Computed values

RhFe6NiSr8O24 in Pm-3m
functional: r²SCAN
lead of parallel spins over the best other order: 19 meV per magnetic atom

InAlN2 in Pna21
functional: G0W0 with spin-orbit coupling
computed band gap: 3.11 eV
experiment: Al0.5In0.5N (alloy, wurtzite, P63mc): optical gap 2.56 eV (film, sputtered on sapphire, degenerate n-type 10^20-10^21 cm-3, Burstein-Moss shifted)

Bi7Te8Se2Cl2 in R-3m
functional: r2SCAN+rVV10
bulk modulus: 26 GPa

Mo2Re3O2N8H5 in Cm
functional: r2SCAN+rVV10
energy of formation: -0.64 eV per atom

Ag2CuAsS4 in Pmn21
functional: r²SCAN
shear modulus: 19 GPa
Young's modulus: 53 GPa

Ni6NbTa in P-6m2
functional: r²SCAN
energy of formation: -0.29 eV per atom

Ba3SiTe5 in P4/ncc
functional: r²SCAN
volume: 38.0 Å³ per atom

CdBiO2I in P4mm
functional: HSE06
computed least direct gap: 3.03 eV
experiment: CdBiO2I (alloy, I4/mmm): band gap 2.52 eV (nanostructure, optical absorption edge)

Ir2Cs3H9 in R-3c
functional: r²SCAN
density: 5.01 g/cm³
energy above competing phases: 30 meV/atom
cohesive energy: 3.03 eV/atom

Ta2TiN3 in P-62m
functional: PBEsol
volume: 10.3 Å³ per atom

Nb3Ga2O8 in P6_3mc
functional: r²SCAN
volume: 11.3 Å³ per atom

SrCdHf2O6 in R-3, (0001) surface
functional: the study of adsorption in HSE06 (starting from r2SCAN's structures)
adsorption energy of F by HSE06: 2.37 eV

Al12Co10SrLi7 in Amm2
functional: r²SCAN
remark: the magnetic order is undecided
largest atomic moment: 0.72 μB
magnetisation: 0.06 T
size of the spin polarisation at Fermi level: 3 %

Re3InN6 in P-62m
functional: HSE06
computed band gap: 0.33 eV

Zn3Mg2TeS4 in P2_1
functional: HSE06
computed band gap: 3.51 eV

ZnLi2Se2 (101) in P-4m2
functional: r2SCAN+rVV10
surface energy: 0.56 J/m²

Mg3Ga2Te4O18 in R32
functional: r²SCAN
net moment: 0.00 μB per atom

In3Au7Pd8 in Cmmm
functional: r2SCAN+rVV10
density: 14.46 g/cm³
energy above competing phases: 5 meV/atom
cohesive energy: 4.22 eV/atom
states at Fermi level: 0.23 per eV per atom

Zr4Bi4BaRb5CsO18 in P2/m
functional: r²SCAN
mean surface energy of the equilibrium shape: 0.25 J/m²
share of the equilibrium shape on its main form of face: 78 %
flatness of the equilibrium shape: 6.61
elongation of the equilibrium shape: 1.01
sphericity of the equilibrium shape: 0.53
formation energy of a 5 nm particle: -2.315 eV per atom

Ba4As2Te in Pnma
functional: HSE06
computed least direct gap: 1.69 eV
computed band gap with spin-orbit coupling: 1.68 eV

Al2HfO5 in Cmcm
functional: HSEsol
computed least direct gap: 6.81 eV
density: 5.99 g/cm³
energy above competing phases: 105 meV/atom

AlGaNi2 in Fm-3m
functional: r²SCAN
computed band gap: 0.00 eV

Mg2Sb4SiI8 in P3m1
functional: r2SCAN+rVV10
net moment: 0.00 μB per atom

Cr3Si-type PtMo3 (111)
functional: r²SCAN
surface energy: 2.90 J/m²